At the HSEsol, of the electrons alone, at long wavelengths level, PbTlBr₃ in Cmcm, orthorhombic shows a linear birefringence of 0.104 and a refractive index (RI) of 2.203.
At the r²SCANh, of the electrons alone, at long wavelengths level, alpha-Ga2O3 in R-3c shows a linear birefringence of 0.029 and a refractive index (RI) of 1.956. In experiments on Ga2O3 (R-3c), the refractive index is 2.01 (film, 269 nm, at 633 nm, spectroscopic ellipsometry).
At the r²SCANh, of the electrons alone, at long wavelengths level, Zn3V2O8 in Cmce shows a linear birefringence of 0.029 and a refractive index (RI) of 2.073.
At the HSEsol, of the electrons alone, at long wavelengths level, Zn₂Si₂As₃P in C2, monoclinic shows a linear birefringence of 0.020 and a refractive index (RI) of 3.158.
At the r²SCAN, of the electrons alone, at long wavelengths level, Al₃BN₄ in Cm, monoclinic shows a linear birefringence of 0.034 and a refractive index (RI) of 2.113.
At the HSEsol, of the electrons alone, at long wavelengths level, Zn₃MgTe₄ in I4̄2m, tetragonal shows a linear birefringence of 0.002 and a refractive index (RI) of 2.601.
At the r²SCAN+U, of the electrons alone, at long wavelengths level, βII-ZnLi₂SiO₄ shows a linear birefringence of 0.067 and a refractive index (RI) of 1.692.
At the r²SCAN0, of the electrons alone, at long wavelengths level, bixbyite Sc₂O₃ shows a linear birefringence of 0.000 and a refractive index (RI) of 1.939. Measurements on it find a refractive index of 1.9943 (cubic, at 589 nm).
According to r²SCAN, of the electrons alone, at long wavelengths, defect chalcopyrite Ga₂ZnTe₄ in I4̄, tetragonal has a linear birefringence of 0.024 and a refractive index (RI) of 3.012.
According to r²SCANh, of the electrons alone, at long wavelengths, chalcopyrite AlAgTe₂ has a linear birefringence of 0.032 and a refractive index (RI) of 2.664.
At the HSE06, of the electrons alone, at long wavelengths level, epsilon-V₄Ag₂O₁₁ in C2/m, monoclinic shows a linear birefringence of 0.195 and a refractive index (RI) of 2.250.
At the r²SCAN, of the electrons alone, at long wavelengths level, LuP₃O₉ in Cc, monoclinic shows a linear birefringence of 0.024 and a refractive index (RI) of 1.583.